Within SevenNet-0 (machine-learned potential), ZrTa<sub>2</sub>Ti<sub>3</sub> (P4/mmm, No. 123) (remark: doubtful: it relaxed to a cell whose proportions differ from the given one's by over 8%; without LO-TO splitting) is found to have a top zone-centre optical mode of 151 cm-1.

Within DFT (PBEsol), beta-MoNi<sub>4</sub> ((001) biaxial strain, ε = -3%) is found to have a N(E) within ~0.2 eV of E<sub>F</sub> of 1.096 states/eV per atom, a strain-induced change in total energy of 20.67 meV atom⁻¹ and a mean in-plane stress (negative in compression) of -10.19 GPa.

RbBa<sub>2</sub>TlI<sub>6</sub> (R3, No. 146) was studied in HISS, where its theoretical VBM–CBM gap equals 5.03 eV.

SrNiSeO<sub>6</sub> (P312, No. 149) (lattice parameters set to SrNiTeO<sub>6</sub> values) was studied in HISS+SOC, where its theoretical lowest direct bandgap equals 3.673 eV.

Within DFT (PBEsol), In<sub>6</sub>GaSb<sub>7</sub> (R3m, No. 160) is found to have a cell volume per atom of 33.8 A^3/atom.

Ba<sub>2</sub>Au<sub>4</sub>ZnGaIn<sub>2</sub> (C222, No. 21) was studied in DFT (PBEsol), where its N(E) within ~0.2 eV of E<sub>F</sub> equals 0.550 states/eV per atom.

CsNa2SbO4 (I-42m) was studied in r2SCAN meta-GGA, where its electron band mass equals 0.46 m0.

Within optPBE-vdW, bcc K ((001) biaxial strain, ε = +2%) is found to have a ρλ figure of merit for basal-plane transport of 21.89 10⁻¹⁶ Ω m², a ρλ along the c-axis of 21.96 10⁻¹⁶ Ω m², a strain-induced change in total energy of 0.606 meV atom⁻¹ and a mean in-plane stress (negative in compression) of 0.066 GPa.

Within HSE06 hybrid DFT, InAl<sub>3</sub>Sb<sub>4</sub> (P3m1, No. 156) ((11-20) biaxial strain, ε = +2%) is found to have a lowest zone-centre optic mode frequency (negative when imaginary) of 36.73 cm-1.

Pt<sub>3</sub>Ag (I4/mmm, No. 139) was studied in r2SCAN meta-GGA, where its ρ<sub>ph</sub>(300 K) in the ab plane equals 20.18 μΩ cm, its 300 K lattice-scattering resistivity along c equals 31.07 μΩ cm, its EPC constant λ equals 0.627 and its 300 K electron mean free path equals 5.700 nm.

Within r2SCAN meta-GGA, CaAgO<sub>2</sub> (P4/mmm, No. 123) (lattice parameters set to SrAgO<sub>2</sub> values) (remark: without LO-TO splitting) is found to have a top zone-centre optical mode of 569 cm-1.

Within DFT (PBEsol), Mg2Zn2SSe3 (P3m1) (+2% uniaxial strain along [11-20], other dimensions held) is found to have a strain-induced change in total energy of 2.378 meV atom⁻¹ and a tension-positive uniaxial stress of 1.607 GPa.

Within HISS, Sc<sub>2</sub>H<sub>2</sub>IBr<sub>3</sub> (P3m1, No. 156) is found to have a theoretical lowest direct bandgap of 3.470 eV.

Within DFT-LDA, TaGe2 (P6222) (at 5 GPa) is found to have a N(E) within ~0.2 eV of E<sub>F</sub> of 0.364 states/eV per atom.

InGa<sub>2</sub>AlSb<sub>4</sub> (C2/m, No. 12) was studied in r2SCAN meta-GGA, where its heat of formation equals 0.06 eV atom⁻¹.

Within rSCAN, V2Pd (Fmmm) (remark: doubtful: it includes the strain energy of another functional's geometry) is found to have an energy relative to the P4/nmm phase of 38.96 meV atom⁻¹.

Within DFT (PBEsol), Pb<sub>3</sub>Si<sub>4</sub>Ge<sub>7</sub> (R3m, No. 160) is found to have a compression modulus of 56 GPa.

Within r2SCAN meta-GGA, ZnAs (Pbca, No. 61) (at 8 gigapascals) (remark: doubtful) is found to have a theoretical lowest direct bandgap of 1.317 eV.

magnetite (Fe3O4) (Fd-3m) (at 20 GPa) was studied in CHGNet 0.3.0 (machine-learned potential), where its cell volume per atom equals 10.1 A^3/atom. Experiment gives Fe3O4 (Fd-3m) at ambient pressure a volume of 10.57 Å³/atom (293 K, diffraction).

Ge4SSe3 (Pmmm) was studied in HSE06 hybrid DFT (remark: without LO-TO splitting), where its top zone-centre optical mode equals 195 cm-1.

ZrNb<sub>2</sub>Te<sub>6</sub> (P-31m, No. 162) (lattice parameters set to ZrTi<sub>2</sub>Te<sub>6</sub> values) was studied in r2SCAN+rVV10 (remark: without LO-TO splitting), where its top zone-centre optical mode equals 228 cm-1.

zinc-blende MgSe (F-43m) (at 1 GPa) was studied in PET-OMAD-S (machine-learned potential), where its G<sub>Hill</sub> equals 11.07 GPa, its Young's modulus (Voigt–Reuss–Hill average) equals 30.90 GPa, its C<sub>11</sub> equals 57.02 GPa, its C<sub>12</sub> equals 45.36 GPa, its C<sub>44</sub> equals 16.99 GPa and its isotropic Poisson ratio (VRH) equals 0.395.

TiIr (Cmmm, No. 65) was studied in DFT (PBEsol), where its cell volume per atom equals 14.6 A^3/atom. Measurements on TiIr (P4/mmm) find a volume of 14.74 Å³/atom (diffraction).

Within DFT (PBEsol), HfPd2 (Fddd) is found to have an EPC constant λ of 0.124 and a 300 K electron mean free path of 21.16 nm.